First-principles data

When WTiS2Te2 [P3m1, trigonal] is calculated with vdW-DF2, the electronic density of states near the Fermi level (within about 0.2 eV) is 0.524 states/eV per atom.
We ran LDA (VWN) on antiperovskite PtCr3N (remark: not the ground state; doubtful) and found that its electronic density of states near the Fermi level (within about 0.2 eV) is 1.479 states/eV per atom.
We ran HSE06 on HfCoNiSi3 (hafnium cobalt nickel silicide) [R3m, rhombohedral] (-1% biaxial strain in the (0001) plane) and found that its electronic density of states near the Fermi level (within about 0.2 eV) is 0.248 states/eV per atom, its elastic strain energy is 2.598 meV per atom and its average in-plane normal stress (+ tensile, − compressive) is -2.829 GPa.
We ran HSE06 on Nb2Ti2CN3 [Imm2, orthorhombic] and found that its electronic density of states near the Fermi level (within about 0.2 eV) is 0.320 states/eV per atom.
When CeScSi (cerium scandium silicide) [I4/mmm, tetragonal] is calculated with PBEsol+U, the electronic density of states near the Fermi level (within about 0.2 eV) is 3.090 states/eV per atom, the degree of spin polarisation around E_F is 49.79 % and the largest local spin magnetic moment μ_spin is 0.674 Bohr magnetons. In experiments on CeScSi (P-1), the ordered moment is 1.51 μB (for Ce, 1.5 K, neutron powder diffraction).
We ran PBEsol on Ba2Rh2Zn [R-3m] (-0.8% biaxial strain in the (0001) plane) (remark: doubtful: the cells may differ in a second way, such as a distortion that only some of them made, so their differences needn't come from the stated change) and found that its electronic density of states near the Fermi level (within about 0.2 eV) is 0.932 states/eV per atom and its average in-plane normal stress (+ tensile, − compressive) is 0.003 GPa.
When Sc3Te2Se [P-3m1, trigonal] (-4.5% uniaxial strain along [0001]) is calculated with r2SCAN, the electronic density of states near the Fermi level (within about 0.2 eV) is 0.694 states/eV per atom, the elastic strain energy is 9.674 meV per atom and the stress along the uniaxial loading direction (positive for tension) is -2.935 GPa.
We ran PBEsol on RuNi [R-3m] and found that its electronic density of states near the Fermi level (within about 0.2 eV) is 1.350 states/eV per atom and its mean Fermi speed is 3.631 10⁵ m/s.
When Pd3In2S2 [R-3m] is calculated with PBEsol, the electronic density of states near the Fermi level (within about 0.2 eV) is 0.427 states/eV per atom, the polycrystalline shear modulus in the Voigt-Reuss-Hill approximation is 27.65 GPa, the Young's modulus (Voigt–Reuss–Hill average) is 74.83 GPa, the elastic tensor component C11 is 115.9 GPa, the elastic tensor component C12 is 70.45 GPa and the elastic tensor component C13 is 60.57 GPa.
When TiZrNb2Si2 [I4mm] is calculated with r2SCAN, the electronic density of states near the Fermi level (within about 0.2 eV) is 0.478 states/eV per atom.
We ran PBEsol on La2NiSn [R3m] and found that its electronic density of states near the Fermi level (within about 0.2 eV) is 0.488 states/eV per atom and its mean Fermi speed is 3.428 10⁵ m/s.
When the Fe-Co-Zn compound Fe2CoZn [P4mm, tetragonal] is calculated with WC, the electronic density of states near the Fermi level (within about 0.2 eV) is 0.824 states/eV per atom, the mean Fermi speed is 2.301 10⁵ m/s, the degree of spin polarisation around E_F is -57.17 % and the largest local spin magnetic moment μ_spin is 2.580 Bohr magnetons.
We ran r2SCAN on YCoIrGe2 (yttrium cobalt iridium germanide) [I-4m2, tetragonal] and found that its electronic density of states near the Fermi level (within about 0.2 eV) is 0.378 states/eV per atom, its polycrystalline shear modulus in the Voigt-Reuss-Hill approximation is 82.48 GPa, its Young's modulus (Voigt–Reuss–Hill average) is 209.5 GPa, its elastic tensor component C11 is 249.1 GPa, its elastic tensor component C12 is 107.0 GPa and its elastic tensor component C13 is 101.6 GPa.
We ran LDA on Mo4AuC2As [P-6m2] and found that its electronic density of states near the Fermi level (within about 0.2 eV) is 0.612 states/eV per atom.
We ran MVS on Ba2HgGe [Fm-3m] (on the lattice of Sr2HgGe) and found that its electronic density of states near the Fermi level (within about 0.2 eV) is 0.055 states/eV per atom.
We ran rMGGAC on Co3N (cobalt nitride) [P6322, hexagonal] (+0.75% uniaxial strain along [0001]) and found that its electronic density of states near the Fermi level (within about 0.2 eV) is 0.848 states/eV per atom, its degree of spin polarisation around E_F is -72.46 % and its largest local spin magnetic moment μ_spin is 1.390 Bohr magnetons.